First-principles data

PdCuHf2 (P4mm, tetragonal), m/n superlattice, m = 1, n = 1
functional: PBEsol+SOC
DOS near E_F (about ±0.4 eV): 0.549 states/eV per atom

δ-Al3Pd2 (P-3m1, trigonal)
functional: SOGGA
DOS near E_F (about ±0.4 eV): 0.242 states/eV per atom

Al2Cu2Co (Imm2, orthorhombic)
functional: TPSS
DOS near E_F (about ±0.4 eV): 0.473 states/eV per atom

Ni6WCr (P4/mmm, tetragonal), m/n superlattice, m = 1, n = 1
functional: r²SCAN
DOS near E_F (about ±0.4 eV): 1.432 states/eV per atom

RhCoNb6 (P-4m2, tetragonal), m/n superlattice, m = 2, n = 2
functional: r²SCAN
DOS near E_F (about ±0.4 eV): 0.865 states/eV per atom

GaInCdZnAg2 (Pm, monoclinic), m/n superlattice, m = 1, n = 1
functional: SCAN+rVV10
DOS near E_F (about ±0.4 eV): 0.291 states/eV per atom

Cr2CN (C2/m, monoclinic), m/n superlattice, m = 2, n = 2
functional: GGA-PBEsol
DOS near E_F (about ±0.4 eV): 0.515 states/eV per atom

CuBaGe2 (Cmcm, orthorhombic)
functional: GGA-PBEsol
DOS near E_F (about ±0.4 eV): 0.451 states/eV per atom

LiCo2Ge (Fm-3m, cubic)
functional: LDA
remark: doubtful: the average over energy may be far from the value at the Fermi level itself, and can even change the other way
DOS near E_F (about ±0.4 eV): 0.866 states/eV per atom

Mo2Re2TaTi (Imm2, orthorhombic), m/n superlattice, m = 1, n = 1
functional: r²SCAN+rVV10
DOS near E_F (about ±0.4 eV): 0.998 states/eV per atom

HgCaGe (P6_3/mmc, hexagonal)
functional: LDA
remark: doubtful
DOS near E_F (about ±0.4 eV): 0.206 states/eV per atom

CdSr2Si (Amm2, orthorhombic)
functional: PBEsol+SOC
DOS near E_F (about ±0.4 eV): 0.725 states/eV per atom

Cd10AgCu (P4/mmm, tetragonal), m/n superlattice, m = 1, n = 1
functional: EV93
DOS near E_F (about ±0.4 eV): 0.358 states/eV per atom

Zr4CoRh (P4/mmm), 1 + 1 superlattice
functional: PBEsol+SOC
DOS near E_F (about ±0.4 eV): 1.018 states/eV per atom
largest on-site spin moment: 0.728 μ_B
largest absolute orbital contribution to an atom's magnetic moment: 0.041 μ_B

HfSb2 (P4/nmm)
functional: MS-B86bl
DOS near E_F (about ±0.4 eV): 0.350 states/eV per atom

NiCoPt6Fe4 (P4/mmm, tetragonal), m/n superlattice, m = 2, n = 2
functional: r²SCAN
DOS near E_F (about ±0.4 eV): 0.733 states/eV per atom
DOS spin polarization near E_F: -59.03 %
largest on-site spin moment: 3.279 μ_B

Mo3W3Si2 (R32), 1 + 1 superlattice
functional: HSE
DOS near E_F (about ±0.4 eV): 0.366 states/eV per atom

B2 CdNd
functional: GGA-PBEsol
DOS near E_F (about ±0.4 eV): 3.642 states/eV per atom
DOS spin polarization near E_F: 82.01 %
largest on-site spin moment: 3.263 μ_B

L12 Pt3Ti (Pm-3m, cubic)
functional: LAK
remark: doubtful: the average over energy may be far from the value at the Fermi level itself, and can even change the other way
DOS near E_F (about ±0.4 eV): 0.656 states/eV per atom

ZnTiHfN (P2/c, monoclinic), m/n superlattice, m = 2, n = 2
functional: WC
DOS near E_F (about ±0.4 eV): 0.500 states/eV per atom

V4Ta2TiZrGe4 (Pmm2, orthorhombic), m/n superlattice, m = 2, n = 2
functional: r²SCAN
DOS near E_F (about ±0.4 eV): 0.468 states/eV per atom

BaPtSnGe2 (I4mm)
functional: GGA-PBEsol
DOS near E_F (about ±0.4 eV): 0.357 states/eV per atom
polycrystalline shear modulus in the Voigt-Reuss-Hill approximation: 37.91 GPa
E_VRH: 98.59 GPa
C11: 132.0 GPa
C12: 56.77 GPa
C13: 58.60 GPa

MoNbAs4 (P2/m, monoclinic), m/n superlattice, m = 1, n = 1
functional: r²SCAN
DOS near E_F (about ±0.4 eV): 0.337 states/eV per atom

FeMnMo2V4 (Pmm2, orthorhombic)
functional: rVV10
DOS near E_F (about ±0.4 eV): 0.742 states/eV per atom

SnHgSrBa (P4/mmm, tetragonal), m/n superlattice, m = 2, n = 2
functional: WC
DOS near E_F (about ±0.4 eV): 0.498 states/eV per atom

AuPd3NiFe (Pmmm, orthorhombic), m/n superlattice, m = 1, n = 1
functional: GGA-PBEsol
DOS near E_F (about ±0.4 eV): 0.918 states/eV per atom
DOS spin polarization near E_F: -47.99 %
largest on-site spin moment: 3.170 μ_B

L12 GaPt3
functional: WC
DOS near E_F (about ±0.4 eV): 0.592 states/eV per atom

AgCuAuI4 (I-4)
functional: vdW-DF3-opt2
DOS near E_F (about ±0.4 eV): 0.718 states/eV per atom

CoNi (P4/nmm)
functional: LDA
DOS near E_F (about ±0.4 eV): 1.263 states/eV per atom
DOS spin polarization near E_F: -56.86 %
largest on-site spin moment: 1.627 μ_B
experiment: CoNi (alloy, Fm-3m): ordered moment 1.8 μB (for Co, neutron diffuse scattering)

Ti2SeS (P-6m2), 1 + 1 superlattice
functional: r²SCAN
DOS near E_F (about ±0.4 eV): 0.636 states/eV per atom

HfZrNb2 (Cmm2)
functional: SCAN
DOS near E_F (about ±0.4 eV): 1.409 states/eV per atom

Ti3Pt (Pm-3m)
functional: mBEEF
DOS near E_F (about ±0.4 eV): 1.362 states/eV per atom